{"formula": "Rb5Ag3", "sg": "P3m1", "case": "lattice parameters set to K5Ag3 values", "xc": "GGA-PBE", "density of states within about 0.2 eV of the Fermi level [states/eV per atom]": 0.528}
{"formula": "LuBiAl2O6", "sg": "R3", "xc": "GGA-PBE", "volume [Å³ per atom]": 10.9}
{"formula": "cubic PbTiO3", "sg": "Pm-3m", "xc": "LAK", "lowest optical phonon at the zone centre (negative if imaginary) [cm⁻¹]": -170.1}
{"formula": "InGeSbTe4", "sg": "I-4m2", "xc": "GGA-PBE", "density of states within about 0.2 eV of the Fermi level [states/eV per atom]": 0.379}
{"formula": "LaAsTe3", "sg": "P21/m", "case": "+1.5% uniaxial strain parallel to [100]", "xc": "MACE-MPA-0 (machine-learned potential)", "remark": "doubtful: it relaxed to a cell whose proportions differ from the given one's by over 8%", "energy relative to the unstrained cell [meV/atom]": 1.430, "uniaxial stress, positive in tension [GPa]": 0.969}
{"formula": "Ni5Ga3", "sg": "Cmmm", "case": "-1% uniaxial strain along [001]", "xc": "r2SCAN meta-GGA", "density of states within about 0.2 eV of the Fermi level [states/eV per atom]": 0.439, "energy relative to the unstrained cell [meV/atom]": 0.435, "uniaxial stress, positive in tension [GPa]": -1.501}
{"formula": "211 MAX phase Nb2AlC", "case": "lattice parameters set to Nb2GaC values", "xc": "PET-OMat-S (machine-learned potential)", "shear modulus (Hill average) [GPa]": 106.4, "Young's modulus (Hill average) [GPa]": 263.3, "elastic constant C11 [GPa]": 282.7, "elastic constant C12 [GPa]": 76.95, "elastic constant C13 [GPa]": 123.8, "elastic constant C33 [GPa]": 298.3, "measured": "unstrained Nb2AlC (P63/mmc): shear modulus = 117 GPa (polycrystal, ultrasonic speeds of sound), Young's modulus = 286 GPa"}
{"formula": "YScGaN3", "sg": "P3m1", "xc": "GGA-PBE", "remark": "without LO-TO splitting", "highest zone-center phonon frequency [cm⁻¹]": 597}
{"formula": "K2TaNbO6", "sg": "R3m", "xc": "DFT-LDA", "lattice constant a [Å]": 5.581, "lattice constant c [Å]": 13.69, "density [g/cm³]": 6.045}
{"formula": "Pt2P", "sg": "Fm-3m", "xc": "r2SCAN meta-GGA", "theoretical band gap [eV]": 0.00}
{"formula": "ZrGe2N4", "sg": "R3m", "xc": "GGA-PBEsol", "lattice constant a [Å]": 6.029, "lattice constant c [Å]": 15.08, "density [g/cm³]": 6.138, "mean distance to the nearest neighbour [Å]": 1.982, "shortest distance from Ge to its first shell of neighbours [Å]": 1.886, "longest distance from Ge to its first shell of neighbours [Å]": 2.105}
{"formula": "Ag3Ni3In2Sb2", "sg": "Pmm2", "xc": "DFT-LDA", "formation energy [eV per atom]": 0.11}
{"formula": "Mg3Zn2CdS3Se3", "sg": "P31m", "case": "uniaxial [0001] strain of +2.4%, laterally clamped", "xc": "HSE06@PBE", "theoretical band gap [eV]": 2.67}
{"formula": "SnZnTe2", "sg": "R-3m", "case": "P = 3 GPa", "xc": "revTPSS", "density of states within about 0.2 eV of the Fermi level [states/eV per atom]": 0.313, "mean Fermi velocity [10⁵ m/s]": 8.296}
{"formula": "MgCdZn2O4", "sg": "Ima2", "xc": "PBEsol+U", "mean electron effective mass [electron masses]": 0.20}
{"formula": "GeSi3O8", "sg": "C2/m", "case": "under biaxial strain of -1% in the (100) plane", "xc": "WC", "mean electron effective mass [electron masses]": 0.48}
{"formula": "NiGeAs", "sg": "F-43m", "xc": "GGA-PBEsol", "volume [Å³ per atom]": 15.8}
{"formula": "γ-Mg2GeO4", "case": "under biaxial strain of -1% in the (110) plane", "xc": "DFT-LDA", "energy relative to the unstrained cell [meV/atom]": 2.179, "mean in-plane stress, positive in tension [GPa]": -3.564}
{"formula": "In4GaAlP6", "sg": "Cm", "case": "uniaxial [100] strain of +3%, laterally clamped", "xc": "rVV10", "hole mass (harmonic mean over directions) [m_e]": 0.145}
{"formula": "LiHFePO5", "sg": "P-1", "case": "ferromagnetic (001) planes stacked antiferromagnetically", "xc": "GGA-PBE", "volume [Å³ per atom]": 10.0, "measured": "LiHFePO5 (P-1): volume = 9.72 Å³/atom (diffraction)"}
{"formula": "KSrHfBiO6", "sg": "F-43m", "xc": "HSE06@PBE", "theoretical band gap [eV]": 2.95}
{"formula": "t-HfO2", "xc": "GGA-PBEsol", "remark": "doubtful", "static dielectric constant": 61.4, "measured": "HfO2 (phase not stated): static permittivity = 25 (bulk value)"}
{"formula": "Al8Te4Se3S", "sg": "P3m1", "xc": "r2SCAN+D3(BJ)", "volume [Å³ per atom]": 27.5}
{"formula": "In2SeS", "case": "2D sheet", "xc": "GGA-PBE", "lattice constant a [Å]": 3.988, "lattice constant b [Å]": 20.70, "mean distance to the nearest neighbour [Å]": 2.590, "height between the outermost atoms [Å]": 5.500}
{"formula": "CuBiF4", "sg": "Cmmm", "xc": "SevenNet-l3i5 (machine-learned potential)", "remark": "doubtful: it relaxed to a cell whose proportions differ from the given one's by over 8%", "lowest optical phonon at the zone centre (negative if imaginary) [cm⁻¹]": -65.87}
{"formula": "Ta2Nb3C5", "sg": "Immm", "case": "-1.5% uniaxial strain parallel to [100]", "xc": "revPBE", "density of states within about 0.2 eV of the Fermi level [states/eV per atom]": 0.337, "energy relative to the unstrained cell [meV/atom]": 3.996, "uniaxial stress, positive in tension [GPa]": -7.617}
{"formula": "Fe3CoB2", "sg": "Fmm2", "xc": "GGA-PBE", "longest distance from Co to its first shell of neighbours [Å]": 2.697}
{"formula": "ReTe2", "sg": "P63/mmc", "xc": "rVV10", "remark": "without LO-TO splitting", "highest zone-center phonon frequency [cm⁻¹]": 207}
{"formula": "MgSiO3", "sg": "R32", "xc": "rigid-ion Morse (force field)", "volume [Å³ per atom]": 9.1, "measured": "MgSiO3 (Pbca): volume = 10.42 Å³/atom (diffraction)"}
{"formula": "Hf2SiGe", "sg": "Pmmm", "xc": "GGA-PBE", "bulk modulus [GPa]": 117}
{"formula": "GaAlSb2", "sg": "P3m1", "xc": "DFT-LDA", "volume [Å³ per atom]": 28.5}
{"formula": "MgCd4O5", "sg": "R3m", "xc": "MACE-MPA-0 (machine-learned potential)", "volume [Å³ per atom]": 16.1}